Calculated properties

Compound, Symmetry, Case, Functional, Remark, Result, observed
ordered W0.5Mo0.5Se2, Pmma, -, LDA, doubtful: it includes the strain energy of another functional's geometry, formation energy -0.6 eV/atom, -
ordered In0.5Al0.5N, P3m1, "indium-site zinc (site 2 of 2), 1 in 8", r²SCAN, -, calculated widest gap near the Fermi level 1.221 eV; calculated gap between filled and empty levels 0.000 eV, "In0.5Al0.5N (alloy, wurtzite, P63mc): optical gap 2.56 eV (film, sputtered on sapphire, degenerate n-type 10^20-10^21 cm-3, Burstein-Moss shifted)"
zircon-type thorium orthosilicate(110), -, 12.6 Å film, HSEsol, -, calculated smallest direct gap 5.833 eV, -
LiAgO, P-42m, "neutral lithium vacancy, 24-atom cell", PBEsol, doubtful, net spin moment of the cell 0.364 μB; largest spin moment on one atom 0.049 μB, -
CaZn2Sb2(11-20), P-3m1, 4.4 Å film, PBE, doubtful: it includes the strain energy of another functional's geometry, surface energy 0.4 J/m2, -
α-cristobalite-like carbon dioxide(001), -, 12.7 Å film, PBE, -, electron affinity 3.5 eV, -
Mg2TiGeO6, R3, "neutral oxygen vacancy (site 1 of 2), 40-atom cell, from the pure elements", r²SCAN, doubtful: it includes the strain energy of another functional's geometry, formation energy 5.0 eV, -
ordered W0.5Mo0.5Si2, Cmme, "neutral tungsten vacancy, 36-atom cell", r²SCAN, -, density of states within about 0.4 eV of the Fermi level 0.125 states/eV per atom, -
ordered Hf0.25Zr0.75O2(010), Immm, 6.9 Å film, PBEsol, -, ionization potential 7.4 eV, -
InGaSSe, R3m, -, rSCAN, doubtful: it includes the strain energy of another functional's geometry, formation energy -0.6 eV/atom, -
Cu6PtNi, P-6m2, -, PBEsol, -, volume 12 Å³/atom, -
Zn5S2Se2Te, Imm2, -, Stillinger-Weber (force field), without LO-TO splitting, highest zone-center phonon 443 cm-1, -
MnFeTi2O6, R3, -, PBEsol, not the ground state, lattice constant a 5.068 Å; lattice constant c 13.88 Å, -
SiS2-type beryllium iodide, -, -, PBE+D3(BJ), -, density 4.378 g/cm³; mean distance to the nearest neighbour 2.412 Å; lattice constant a 5.936 Å; lattice constant b 11.27 Å; lattice constant c 5.962 Å; mean distance from I to its 2 nearest neighbours 2.412 Å, "density 4.325 g/cm³ (orthorhombic, 298 K), a = 6.025, b = 11.316, c = 6.035 Å (diffraction, on the paper's own axes)"
WSeTe, P63mc, "sheet, 3 layers", HSE06@PBE, "doubtful: the step to a band edge, which was taken from another method's bands, may not hold here", ionization potential 3.6 eV, -
SnC, P3m1, "Ga substituting for Sn (site 1 of 5), 1 in 15", r²SCAN+D3(BJ), -, calculated widest gap near the Fermi level 1.093 eV; calculated gap between filled and empty levels 0.000 eV, -